Computed values

AgAuZn14 (Amm2) by r2SCAN -> average volume per atom 14.6 Å³/atom
GdIrO6Rb2 (Fm-3m) by r2SCAN -> average volume per atom 14.7 Å³/atom
AlAuCaMg (Cmc21) by r2SCAN -> average volume per atom 21.8 Å³/atom
Sn6Te5Se (C2/m) by r2SCAN+rVV10 -> average volume per atom 30.9 Å³/atom
Co9Li3O16 (P1) by r2SCAN+U -> average volume per atom 9.2 Å³/atom
CaLa4Bi5 (Immm) by r2SCAN+rVV10 -> average volume per atom 36.0 Å³/atom
CuGd2O12Se4 (P21/c) by r2SCAN+U -> average volume per atom 14.7 Å³/atom; vs experiment: volume = 14.70 Å³/atom (diffraction)
AsCl3F6 (P21/c) by r2SCAN+rVV10 -> average volume per atom 17.0 Å³/atom; vs experiment: volume = 17.96 Å³/atom (130 K, diffraction)